orthorhombic Pb5S3Se2 (Imm2) by DFT-PBE → volume 28.3 Å³ per atom
cubic perovskite cesium copper trichloride by DFT-PBE → volume 24.7 Å³ per atom [measured: CsCuCl3 (P6122): volume = 26.94 Å³/atom (diffraction)]
hexagonal NbWS4 (P-6m2) by GFN1-xTB (tight binding) → volume 16.8 Å³ per atom
tetragonal H4InNF4 (I4/mcm) by PET-MAD-S 1.6+D3(BJ) (machine-learned potential) → volume 10.4 Å³ per atom
orthorhombic MgZnO2 (Pmn21), uniaxial strain ε = -2% along [010] by MACE-MPA-0 (machine-learned potential) → volume 12.2 Å³ per atom
B2 ZrNi by DFT-PBE → volume 16.5 Å³ per atom [measured: ZrNi (Cmcm): volume = 16.65 Å³/atom (diffraction)]
VAsI (P-6m2) by rev-vdW-DF2 → volume 26.5 Å³ per atom
trigonal Pb3SeTe2 (P-3m1), at 3 GPa by GFN1-xTB (tight binding) → volume 27.8 Å³ per atom
In2AsAl2N5 (R3m) by PET-OMat-S (machine-learned potential) → volume 13.5 Å³ per atom
trigonal Cu2GaScO4 (P-3m1) by DFT-PBEsol → volume 11.8 Å³ per atom
ScGe (Cmcm) by PET-MAD-S 1.6 (machine-learned potential) → volume 19.1 Å³ per atom
rhombohedral Mg6PAs3 (R-3m) by DFT-PBEsol → volume 22.9 Å³ per atom